First-principles data

r2SCAN meta-GGA run on iron pyrite (FeS₂) finished: calculated band-gap energy = 0.91 eV
r2SCAN meta-GGA run on P3 Sm1 Zn3 (P6₃/mmc, no. 194) (remark: 4f levels left out) finished: calculated band-gap energy = 0.26 eV
r2SCAN meta-GGA run on Au1 Cu1 Se4 (P2₁/m, no. 11) finished: calculated band-gap energy = 0.11 eV; vs observed: optical gap = 0.52 eV (roughly, at room temperature, by diffuse reflectance)
r2SCAN meta-GGA run on Ag2 Cd1 S2 Se2 Si1 (Fmm2, no. 42) finished: calculated band-gap energy = 0.95 eV